Simulation summary

Crystal & Space group & Case & Method & Remark & Cell volume per atom [Å³ per atom] & measured \\
\hline
NiFe3 & Cmmm & - & EAM (force field) & doubtful: it relaxed to a cell whose proportions differ from the given one's by over 8% & 11.7 & - \\
ordered Ta1.5Nb0.5WAg & Pmm2 & at 3 GPa & r2SCAN+D3(BJ) & - & 16.8 & - \\
CoFe4Hf & F-43m & - & DFT (PBEsol) & - & 12.3 & - \\
Zn3STe2 & P3m1 & +0.5% uniaxial strain along [1-100] & SevenNet-0+D3(BJ) (machine-learned potential) & - & 25.3 & - \\
NbSn2Al3Ca3O14 & P321 & - & DFT (PBEsol) & - & 12.6 & - \\
cubic perovskite FeBaO3 & - & +2.4% uniaxial strain along [001] & DFT (PBEsol) & - & 12.0 & unstrained FeBaO3 (R3m): volume 13.08 Å³/atom (293 K, diffraction) \\
tetragonal trinickel phosphide & - & +2.4% uniaxial strain along [001] & r2SCAN meta-GGA & - & 10.7 & unstrained Ni3P (I-4): volume 10.98 Å³/atom (diffraction) \\
ordered In0.5Ga0.5As & P3m1 & +1.6% biaxial strain in the (10-10) plane & GFN1-xTB (tight binding) & - & 25.8 & - \\